Calculated properties

BaMg2Bi2 [#164], +1.2% uniaxial strain along [0001] by DFT (LDA) -> computed Eg 0.56 eV
ZnSiN2 [#160] by GLLB-SC -> computed Eg 1.87 eV
MgGeN2 [#156] by r2SCAN+D3(BJ) -> computed Eg 0.65 eV; vs experiment: MgGeN2 (Pna21): band gap 4.28 eV (film, optical transmittance)
orthorhombic WSnO4 by HSE06@PBE -> computed Eg 1.89 eV; vs experiment: band gap 1.7 eV (α (orthorhombic), indirect, approximate)
perovskite MgGeO3 [#62], +1% biaxial strain in the (001) plane, other dimensions held by HSE06@PBE -> computed Eg 4.44 eV; vs experiment: unstrained MgGeO3 (Pbca): optical gap 5.68 eV (polycrystal, 295 K, diffuse reflectance)
ordered Cd0.25Zn0.75Se0.125S0.625Te0.25 [#35], +2% biaxial strain in the (001) plane by HSE06@PBE -> computed Eg 1.74 eV
GeBiGaSe4 [#119] by DFT (LDA) -> computed Eg 0.00 eV
Hf2TiVO8 [#8], -1.5% uniaxial strain along [001] by DFT-PBEsol -> computed Eg 0.40 eV
Bi2OSeTe [#160] by PBE+D3(BJ) -> computed Eg 0.73 eV
hexagonal LiO [P63/mmc], +1.5% biaxial strain in the (0001) plane, other dimensions held by GW (G₀W₀@PBE) -> computed Eg 5.33 eV; vs experiment: unstrained LiO (P63/mmc): optical gap 3.0 eV (powder, 295 K, UV/Vis diffuse reflectance)
La3MnBr3 [#221], spins ferromagnetic by DFT-PBEsol -> computed Eg 0.00 eV
PbSi2Ge3 [#156], on the lattice of SnSi2Ge3 by DFT-PBE -> computed Eg 0.00 eV
K2TaNbO6 [P4/mmm] by HSE06@PBE -> computed Eg 3.49 eV; vs experiment: KTa0.5Nb0.5O3 (alloy): band gap 3.6 eV
ordered Mg0.25Zn0.75O [#38], -3% uniaxial strain along [010], other dimensions held by GW (G₀W₀@PBEsol) -> computed Eg 2.57 eV; vs experiment: Mg0.25Zn0.75O (alloy, P63mc): band gap 3.83 eV (film, optical absorption)
rutile GeO2 [#136] by hybrid DFT (HSE06) -> computed Eg 3.69 eV; vs experiment: band gap 4.68 eV (rutile, 10 K, optical absorption)
TaAl5 [#182] by DFT (r2SCAN) -> computed Eg 0.00 eV
Co3Cu3Cd2N2 [#115], +2.4% biaxial strain in the (001) plane by HSE03 -> computed Eg 0.00 eV
BaMn2As2 [#139], at 20 GPa by PW91 -> computed Eg 0.00 eV
InGaSb2 [Cm], Cm order with 39% unlike pairs by DFT (r2SCAN) -> computed Eg 0.26 eV; vs experiment: Ga0.5In0.5Sb (alloy, F-43m): band gap 0.34 eV
InBN2 [#166] by GW (G₀W₀@PBE) -> computed Eg 0.63 eV
Sn2O3 [#63] by HSE06@PBE -> computed Eg 2.47 eV
ZnSiS3 [#161] by WC -> computed Eg 0.57 eV
PbCdS2 [#31], on the lattice of PbCdSe2 by DFT-PBEsol -> computed Eg 1.14 eV
příbramite (CuSbSe2) [Pnma] by PBEsol0 -> computed Eg 1.84 eV; vs experiment: band gap 1.09 eV (approximate value)
ordered W0.5Mo0.5S1.75Se0.25 [#156] by vdW-DF-cx -> computed Eg 0.73 eV
Ag3In3Sb2 [#25], at 4 GPa by WC -> computed Eg 0.00 eV
Sn2CSiO8 [#65] by DFT-PBE -> computed Eg 0.00 eV
cubic CaTiO3 [#221], at 8 GPa by DFT-PBEsol -> computed Eg 1.95 eV; vs experiment: CaTiO3 (Pnma) at ambient pressure: band gap 3.4 eV (single crystal)
Au2AlSn [#187] by DFT (LDA) -> computed Eg 0.00 eV
WMoB [#156] by revTPSS -> computed Eg 0.00 eV
hexagonal BaVSe3 by DFT-PBEsol -> computed Eg 0.00 eV
ordered Ba1.5Sr0.5Bi [#71], +0.75% biaxial strain in the (010) plane by DFT (LDA) -> computed Eg 0.00 eV